DFT results

## SnSi<sub>5</sub> [No. 187]
MACE-MPA-0 (machine-learned potential) results
formation energy: 0.10 eV/atom

## ZrHfSe4 [P-4m2]
PW91 results
formation energy: -1.08 eV/atom

## Cu1 Nb1 O6 W1 [R3, rhombohedral]
SevenNet-0 (machine-learned potential) results
volume: 12.4 Å³/atom

## ZrMo3N4 [P-3m1], at 9 GPa
rev-vdW-DF2 results
density of states within about 0.2 eV of the Fermi level: 0.378 states/eV per atom

## zinc metasilicate ilmenite
DFT (PBE) results
computed band gap: 3.57 eV

## dhcp Al [P63/mmc]
WC results
volume: 16.3 Å³/atom
observed: Al (Fm-3m): volume 16.60 Å³/atom (diffraction)

## MgCoO2 [Ama2]
MACE-MPA-0 (machine-learned potential) results
shear modulus (Hill average): 38.30 GPa
Young's modulus (Hill average): 102.6 GPa

## ordered MoSe<sub>0.25</sub>Te<sub>1.75</sub> [No. 156], +0.5% isotropic strain within the (0001) plane
LDA (VWN) results
computed band gap: 0.39 eV